formula	space group	theory	result	experiment
ZrSiO4	P63mc, no. 186	HSE06@PBE	calculated band gap 6.46 eV	ZrSiO4 (I41/amd): band gap = 7.1 eV (estimate from synchrotron-excited luminescence spectra)
ZrSi2N4	P21/m	PBEsol	calculated band gap 1.88 eV	-
Ti2Ni	Fm-3m, no. 225	PET-OMat-S (machine-learned potential)	bulk modulus 116 GPa	-
Ni3CoSi4	R3, no. 146	LDA	calculated band gap 0.00 eV	-